silicon(IV) oxide, slab model of the (0001) surface, about 7 Å thick / PBEsol+D3(BJ) / valence band maximum below the vacuum level 8.66 eV
trigonal As1 Ga3 Sb2 in P3m1, #156 / LDA / density of states within about 0.4 eV of the Fermi energy 0.064 states/eV per atom
gamma-YPS (010) surface, 5.4 Å film / r²SCAN / theoretical min. direct gap 4.314 eV
tetragonal Co1 La1 Si1 (100) surface in P4/nmm, #129, 10.1 Å film / PBE / E<sub>surf</sub> 1.12 J m⁻²
rock-salt zirconium(IV) carbide (110) surface in Fm-3m, #225, 8.3 Å film / r²SCAN / vacuum work function 3.48 eV; vs experiment: ZrC (Fm-3m): work function 3.8 eV
L12-ordered Au<sub>3</sub>Cu (111) surface, 4.6 Å film / PBE (remark: doubtful: it includes the strain energy of another functional's geometry) / E<sub>surf</sub> 0.72 J m⁻²
monoclinic Hf1 Nb1 O8 Ti1 Zr1 in P2, #3 / LDA / atomic volume 12.8 A^3/atom
BiScInSbTe6, sheet / r²SCAN (remark: doubtful: it includes the strain energy of another functional's geometry) / enthalpy of mixing from the two-dimensional end members BiIn<sub>2</sub>SbTe<sub>6</sub> and BiSc<sub>2</sub>SbTe<sub>6</sub> of the same structure type 5.039 meV atom⁻¹
rock-salt lutetium monosulfide in Fm-3m, #225 / r²SCAN / density of states within about 0.4 eV of the Fermi energy 0.376 states/eV per atom / Voigt–Reuss–Hill shear modulus 48.69 GPa / aggregate Young's modulus Y (VRH) 127.5 GPa / c<sub>11</sub> 280.8 GPa / c<sub>12</sub> 26.54 GPa / c<sub>44</sub> 22.23 GPa
aluminum(III) oxide, slab model of the (0001) surface, about 11 Å thick, with Sc for the outermost Al / PBEsol / mean NN distance 1.851 Å / geometric thickness (center to center of the outermost atoms) 9.949 Å / distance from a substituted site to the nearest host atom in the film 1.884 Å
tetragonal In1 Pb4 Te5 (110) surface in I4/mmm, #139, 6.4 Å film / r²SCAN / density of states within about 0.2 eV of the Fermi energy 0.181 states/eV per atom
ScGe2NbO8 in I-4 / r²SCANh / theoretical largest E<sub>g</sub> near the Fermi energy 4.238 eV / theoretical energy of the lowest unoccupied state relative to the highest occupied state 4.238 eV
rhombohedral Li1 Mg2 Mn3 O8 in R3m, #160 / WC / theoretical band gap E<sub>g</sub> 0.00 eV
rhombohedral Pb1 S1 Se1 Sn1 (11-20) surface in R3m, #160, 6.4 Å film / HSE06 / valence band maximum below the vacuum level 4.65 eV
γ-CuBr in F-43m, (110) surface, 6.1 Å film / PBE / E<sub>vac</sub> − E<sub>CBM</sub> 4.04 eV
rhombohedral Co3 Ru1 Si4 in R3, #146, substitutional Ge impurity at the Si site (next to 6 Co, 1 Ru and 6 Si), 1 in 16 / MACE-MPA-0 (machine-learned potential) / substitution energy 0.79 eV
hexagonal titanium(III) phosphide in P6<sub>3</sub>/mmc, #194 / PBEsol / heat of formation -1.29 eV atom⁻¹; vs experiment: formation enthalpy -283 kJ/mol (hexagonal, 298 K)
ZrMoN2 in P-6m2, (11-20) surface, 7.3 Å film / PBEsol / mean NN distance 2.101 Å / distance between the top and bottom atomic planes of the slab 6.095 Å / shortest nearest-neighbor distance 1.985 Å
triclinic Hf1 O8 W3 in P1, #1 / PBE / D<sub>calc</sub> 11.03 g/cm^3 / mean NN distance 2.043 Å / unit-cell edge length a 4.795 Å / lattice parameter b 4.998 Å / unit-cell parameter c 5.552 Å / average distance between Hf and its 7 nearest neighbours 2.144 Å
monoclinic Mo1 Si2 Ti1 (010) surface in P2<sub>1</sub>/m, #11, 4.0 Å film / PBEsol / mean NN distance 2.511 Å / distance between the top and bottom atomic planes of the slab 2.909 Å / shortest nearest-neighbor distance 2.491 Å
Mo3Sb7 in Im-3m, Sn substituting for Sb (7-fold site), 1 in 28 / TPSS (remark: doubtful) / density of states within about 0.4 eV of the Fermi energy 0.739 states/eV per atom
monoclinic Mo1 S2 Se2 W1 in Cm, #8 / HSE06@PBE / theoretical min. direct gap 1.838 eV; vs experiment: Mo1 S2 Se2 W1 (alloy, P63/mmc): optical gap 1.74 eV (nanostructure, UV-Vis absorbance)
CoNiGeSi3 in R3m, (11-20) surface, 3.9 Å film / PBE / density of states within about 0.2 eV of the Fermi energy 0.526 states/eV per atom
Ti3Nb2Ru5 in P2/m / BLYP / atomic volume 15.8 A^3/atom
hexagonal Co1 Cu1 in P-6m2, #187 / PBEsol / lowest q = 0 optical phonon frequency ν<sub>opt</sub> (minus sign if imaginary) 126.2 1/cm
cubic H4 Na1 Rb3 in Pm-3m, #221 / PBE (remark: doubtful: the cell and its end members may not have kept one structure) / formation energy referenced to the Fm-3m phases of NaH and RbH 63.48 meV atom⁻¹
niobium(IV) selenide, substitutional As impurity at the Se site in a sheet, under -0.75% of biaxial strain in its plane, 4.17% As / LDA / vacuum work function 5.70 eV
triclinic F12 Mn1 Sb2 in P-1, #2 / LDA / theoretical band gap E<sub>g</sub> 1.57 eV
tetragonal Ge1 Pb1 Si14 in P-42m, #111, neutral native Ge interstitial, 32-atom cell / PBEsol / max. displacement of host atoms 1.131 Å
rhombohedral Ge5 N8 Si1 in R-3m, #166, neutral N vacancy (next to 3 Ge and 1 Si), 28-atom cell, from the pure elements / PBEsol / E<sub>f</sub> 2.66 eV
rhombohedral N1 O1 Ti2 in R-3m, #166, neutral native N interstitial, 28-atom cell, from the pure elements / PET-OMAD-S (machine-learned potential) / E<sub>f</sub> 2.29 eV
cubic Ba2 O6 Ti1 Zr1 in Fm-3m, #225, neutral Zr vacancy, 40-atom cell, from the pure elements / SevenNet-l3i5 (machine-learned potential) / E<sub>f</sub> 14.38 eV